Calculated properties

| crystal | space group | case | functional | remark | calculated bandgap [eV] | measured |
|---|---|---|---|---|---|---|
| InCuSr₂O₃S | P4/nmm | under biaxial strain of -0.8% in the (001) plane | DSH | - | 3.05 | unstrained InCuSr2O3S (P4/nmm): band gap 2.29 eV (powder, diffuse reflectance) |
| ZnPbSn2P3Sb | P1 | - | r²SCAN | - | 0.19 | - |
| In₂S₃ | C2/m | - | HSE | - | 1.81 | In2S3 (β, I41/amd): band gap 2.0 eV |
| GaAuSe₂ | P1 | - | sX-LDA | - | 1.09 | - |
| InGa3Te2S2 | P3m1 | at 1.5 GPa | DFT-LDA | - | 0.00 | - |
| Na₂RbSbO₄ | I4̄2m | - | r²SCAN | - | 3.35 | - |
| CsNaSe | P-6m2 | on the lattice of CsNaS | DD-PBE0 | - | 3.39 | - |
| Ca2AuBi | Immm | - | optB88-vdW | doubtful: the gap is so narrow that the bands may be crossed or inverted | 0.04 | - |
| Al₂BPAs₂ | P3m1 | under biaxial strain of -0.5% in the (0001) plane | r²SCAN | - | 0.67 | - |
| BeSe | P42/mnm | - | HSE | - | 3.72 | BeSe (adamantine, F-43m): band gap 4.3 eV (300 K) |
| Al₂SbAs | P4/mmm | uniaxially strained by -1.2% along [110] | HSE | - | 0.00 | - |
| TeO2 | C2 | -1.5% biaxial strain in the (100) plane | r²SCAN | - | 3.53 | TeO2 (P41212): optical gap 3.69 eV (from a Tauc plot for an indirect gap, at room temperature, by diffuse reflectance, on a powder) |
| Ba2Au | P-3m1 | - | HISS+SOC | - | 0.00 | - |
| Al₃NiY₃Ge₂ | P6̄2m | - | DFT-LDA | - | 0.00 | - |
| MgSrBa₂ | F4̄3m | - | HSE | - | 0.00 | - |
| FeSr₂O₂Cl₂ | I4/mmm | - | PBEsol+DMFT | - | 2.83 | - |
| monoclinic wolframite-type WCuO₄ | - | under biaxial strain of +3% in the (010) plane | HSE | not the ground state | 2.99 | unstrained WCuO4 (P-1): band gap 2.25 eV |
| MoW₃S₇O | Pm | - | r2SCAN+D3(BJ) | - | 0.81 | - |
| BiScO₄ | Cmmm | - | vdW-DF3-opt2 | doubtful: the gap is so narrow that the bands may be crossed or inverted | 0.08 | - |
| As₂Se₃ | P3̄m1 | under biaxial strain of +1.6% in the (0001) plane | optB86b-vdW | - | 0.29 | unstrained As2Se3 (amorphous): optical gap 1.76 eV (300 K, liquid quenched) |
| MgCuZn | Pm | - | AM05 | - | 0.00 | - |
| CdZnBeTe₃ | Cc | - | HSE | - | 2.50 | - |
| InRh₂Fe | R3̄m | under biaxial strain of -1% in the (0001) plane | PBEsol+SOC | not the ground state | 0.00 | - |
| HfSnSiGeO₇ | P1 | uniaxially strained by -1.2% along [001] | HSE | - | 4.13 | - |